Task: estimate the MACE-MPA-0 (machine-learned potential) result for a neutral lead-on-palladium antisite defect (Pb_Pd) in Pb2Pd3As (No. 166) (24-atom cell, from the pure elements).
Answer: formation energy E_f 1.3 eV

Q: What does PBEsol+U give for neutral copper in an interstitial position (Cu_i) in K2NiO2 (No. 139) (under -1% of biaxial strain in the (001) plane, 25-atom cell)?
A: The net magnetic moment of the simulation cell (spin only) is 9 μB and the highest spin moment of any atom is 1.417 μB.

Q: What does r2SCAN meta-GGA give for a (110)-oriented zincblende Si0.5Ge0.5 surface (7.8 Å film, hydrogen-capped)?
A: The centre-to-centre vertical distance between the film's highest and lowest atoms other than hydrogen is 5.828 angstrom and the shortest distance between non-H atoms is 2.383 angstrom.

Q: What does GW (G0W0 from PBE) give for Cs2CaHgF6 (No. 225)?
A: The computed Eg is 6.2 eV.

Task: estimate the PW91 result for ScInGaAlS6 (R3) (remark: doubtful: it includes the strain energy of another functional's geometry).
Answer: heat of formation -1.1 eV atom⁻¹

Task: estimate the DFT (PBEsol) result for ordered Sn0.875Ge0.125 (No. 215).
Answer: cell volume per atom 33 Å3/atom

Task: estimate the DFT-LDA result for a chlorine dopant on a sulfur site (Cl_S) (site 2 of 3) in SnSSe (No. 156) (1 in 12).
Answer: computed HOMO-LUMO gap 0.000 eV and computed largest eigenvalue gap in the neighborhood of the Fermi level 0.216 eV
Measurements on SnSSe (alloy, P-3m1) find a band gap of 1.59 eV (nanostructure, diffuse reflectance).

Task: estimate the MACE-MPA-0+D3(BJ) (machine-learned potential) result for a neutral phosphorus vacancy (V_P) in ordered InAs0.75P0.25 (No. 215) (32-atom cell, from the pure elements).
Answer: formation energy E_f 1.6 eV